r2SCAN+U predicts that LiNiFeV2O8 (P1) has a calculated smallest direct band-gap energy Eg,dir of 2.62 eV.

HSE gives CsKPdAs2 (Cmcm) a calculated smallest direct band-gap energy Eg,dir of 1.71 eV.

HSE gives LaScOSe2 (Pnma) a calculated smallest direct band-gap energy Eg,dir of 2.00 eV.

HSE predicts that KNaPb2Se3 (Cc) has a calculated smallest direct band-gap energy Eg,dir of 1.96 eV.

GGA-PBE gives KCuMn2S3 (Fmmm) a calculated smallest direct band-gap energy Eg,dir of 0.87 eV.

HSE predicts that CsRbPt (F-43m) has a calculated smallest direct band-gap energy Eg,dir of 2.26 eV.

HSEsol gives LiCd2AlS4 (I-4) a calculated smallest direct band-gap energy Eg,dir of 3.40 eV, a crystal density of 3.70 g/cm³ and an energy above the convex hull of competing phases of 4 meV/atom.

r2SCAN+rVV10 gives ordered BeTe0.5Se0.5 (I-42d) a calculated smallest direct band-gap energy Eg,dir of 2.55 eV.

HSE gives Rb2PdBrF3 (Amm2) a calculated smallest direct band-gap energy Eg,dir of 2.99 eV.

HSE gives BaCa2P2 (P-3m1) a calculated smallest direct band-gap energy Eg,dir of 2.25 eV.

GGA-PBE gives NaLa2RuO6 (P21/c) a calculated smallest direct band-gap energy Eg,dir of 0.88 eV.

HSE gives SrGe3Br6 (Cc) a calculated smallest direct band-gap energy Eg,dir of 0.37 eV.

r²SCAN gives Cs2AgSb (Cmcm) (spin polarisation off) a calculated smallest direct band-gap energy Eg,dir of 1.49 eV.

HSE gives SrSiS3 (P2_12_12_1) a calculated smallest direct band-gap energy Eg,dir of 4.46 eV.

HSE gives Ba2LaNbO6 (I4/m) a calculated smallest direct band-gap energy Eg,dir of 4.71 eV, a crystal density of 6.24 g/cm³ and an energy above the convex hull of competing phases of 6 meV/atom.

HSE gives AgAu2I3 (Cmc2_1) a calculated smallest direct band-gap energy Eg,dir of 2.20 eV.

HSE predicts that Zn2(NH2)F3 (C2) has a calculated smallest direct band-gap energy Eg,dir of 5.28 eV.

HSE gives LiCuSe (P4/nmm) a calculated smallest direct band-gap energy Eg,dir of 1.81 eV.

HSE gives SrCaCu2P2 (P-3m1) a calculated smallest direct band-gap energy Eg,dir of 1.33 eV, a crystal density of 4.45 g/cm³ and an energy above the convex hull of competing phases of 1 meV/atom.

HSE predicts that Li3VS4 (I-42m) has a calculated smallest direct band-gap energy Eg,dir of 2.83 eV.

HSE predicts that K2AuAs (Cmcm) has a calculated smallest direct band-gap energy Eg,dir of 1.57 eV.

HSE predicts that MgAlPSe (Pmn21) has a calculated smallest direct band-gap energy Eg,dir of 3.19 eV.

HSE gives cubic SrHfO3 a calculated smallest direct band-gap energy Eg,dir of 5.65 eV. In experiments on SrHfO3 (Pnma), the band gap is 6.1 eV (film, spectroscopic ellipsometry).

r²SCAN gives RbMn2P2H (I4mm) a calculated smallest direct band-gap energy Eg,dir of 0.44 eV.